Calculated properties

Ta2WCo9 in #160, +0.75% [11-20] uniaxial strain
functional: DFT-PBEsol
unit-cell edge length a: 5.069 Å
c-axis lattice parameter: 18.39 Å
volumetric mass density: 13.03 g/cm^3
⟨d_NN⟩: 2.451 Å
minimum first-shell distance around W: 2.501 Å
distance from W to its farthest first-shell neighbor: 2.556 Å

c-TiS2, (001)-plane biaxial strain: +0.75%
functional: LDA (VWN)
calculated band gap E_g: 0.00 eV
expt.: unstrained TiS2 (1T, P-3m1): band gap = 0.17 eV

K5NI2 in #123
functional: SevenNet-0 (machine-learned potential)
remark: without LO-TO splitting
highest optical phonon frequency at Γ: 201 1/cm

Ga2AlBN4 in Pm, -1% biaxial strain in the (001) plane
functional: DFT-PBE
average electron effective mass: 0.36 m_e

ordered Al0.25Ga0.75N in #44
functional: DFT-r2SCAN
remark: doubtful: it includes the strain energy of another functional's geometry
E_f: -0.47 eV atom⁻¹

Sn3Ge2SiN8 in Pm, +1% biaxial strain in the (001) plane
functional: DFT-PBEsol
mean atomic volume: 14.2 Å3/atom

rock-salt LaAs in Fm-3m
functional: DFT-PBEsol
remark: doubtful
density of states within about 0.2 eV of the Fermi energy: 0.113 states/eV per atom

Mg2Zn4S5Se in #156
functional: MS2
calculated direct band gap: 2.232 eV

NbPt2Se6 in #12, using the NbPt2S6 cell parameters
functional: DFT (LDA)
density of states within about 0.2 eV of the Fermi energy: 0.460 states/eV per atom

HgF in #216
functional: r²SCAN+D3(BJ)
density of states within about 0.2 eV of the Fermi energy: 0.389 states/eV per atom
mean carrier speed at the Fermi energy: 6.264 10⁵ m/s
total-energy difference E − E_I4/mmm: 471.7 meV per atom

SiC in P3m1
functional: PET-OMAD-S (machine-learned potential)
mean atomic volume: 10.3 Å3/atom
expt.: SiC (R3m): volume = 10.35 Å³/atom (diffraction)

ordered Ga0.5Al0.5Sb in #160
functional: PBE0@PBE
calculated band gap E_g: 1.47 eV

ordered Ge0.625Si0.375 in #156
functional: RPBE
remark: doubtful: it includes the strain energy of another functional's geometry
E_f: 0.04 eV atom⁻¹

β-tridymite SiO2
functional: HSE06@PBE
calculated band gap E_g: 7.17 eV
expt.: SiO2 (phase not stated): band gap = 9.0 eV (300 K)

brookite TiO2
functional: optB88-vdW
calculated band gap E_g: 2.35 eV
expt.: band gap = 3.2 eV (brookite, approximate)

CuTi in #221, using the CuZr cell parameters
functional: DFT-PBEsol
remark: doubtful
density of states within about 0.2 eV of the Fermi energy: 0.877 states/eV per atom
mean carrier speed at the Fermi energy: 2.769 10⁵ m/s
degree of spin polarisation around E_F: 1.58 %
highest spin magnetic moment among all atomic sites: 0.640 μ_B

Al3NSb2 in #156, (0001)-plane biaxial strain: -2.4%
functional: MACE-MPA-0 (machine-learned potential)
remark: doubtful: it relaxed to a cell whose proportions differ from the given one's by over 8%
ΔE vs. the undeformed cell: 0.734 meV per atom
mean biaxial stress (tension positive): 0.013 GPa

ordered CdBiS2I0.5Br0.5 in #8
functional: GLLB-SC
calculated band gap E_g: 3.14 eV

WMo2 in #69
functional: DFT-r2SCAN
lowest q = 0 optical phonon frequency ν_opt (minus sign if imaginary): 131.4 1/cm

TaNbO5 in #11, (001)-plane biaxial strain: -1.5%
functional: DFT-PBE
ΔE vs. the undeformed cell: 7.723 meV per atom
mean biaxial stress (tension positive): -5.238 GPa

Pb2ScTaO6 in #25
functional: rVV10
remark: doubtful
directionally averaged hole effective mass (harmonic mean): 0.593 m_e

CdSeMoO6, sheet
functional: DFT-PBEsol
VBM depth below vacuum: 8.46 eV

Ni3Pd in Pm-3m, on the lattice of PdPt3
functional: DFT-PBEsol
compression modulus: 40 GPa

TaW in #67, (100)-plane biaxial strain: +1%
functional: DFT-r2SCAN
unit-cell edge length a: 3.195 Å
b: 4.667 Å
c-axis lattice parameter: 9.161 Å
volumetric mass density: 17.74 g/cm^3
⟨d_NN⟩: 2.746 Å
minimum first-shell distance around Ta: 2.791 Å

ordered Sn0.3125Ge0.3125Si0.375 in #8
functional: PET-OMat-S (machine-learned potential)
remark: without LO-TO splitting
highest optical phonon frequency at Γ: 394 1/cm

tungstenite (WS2) in #194
functional: r²SCAN+rVV10
directionally averaged hole effective mass (harmonic mean): 0.654 m_e
expt.: WS2 (single layer, P63/mmc): hole mass = 0.39 m_e (monolayer, film, 300 K, parabolic fit of ARPES bands)

LaLuS3 in #156
functional: DFT-PBE
lowest q = 0 optical phonon frequency ν_opt (minus sign if imaginary): 64.05 1/cm
relative permittivity ε_r (electronic contribution, averaged over directions): 6.955

HfVW in #74
functional: PET-OMat-S (machine-learned potential)
remark: without LO-TO splitting
highest optical phonon frequency at Γ: 317 1/cm

TiTaO4 in #119
functional: DFT-PBEsol
total magnetic moment per atom: 0.13 μ_B/atom

IrCo in #166
functional: revPBE
total magnetic moment per atom: 0.00 μ_B/atom

Co3NiSi8 in #221, +2.4% [001] uniaxial strain
functional: WC
density of states within about 0.4 eV of the Fermi energy: 0.307 states/eV per atom

ordered Hg0.5Zn0.5S0.5Te0.5 in #160, at 8 gigapascals
functional: DFT-PBE
remark: without LO-TO splitting
highest optical phonon frequency at Γ: 330 1/cm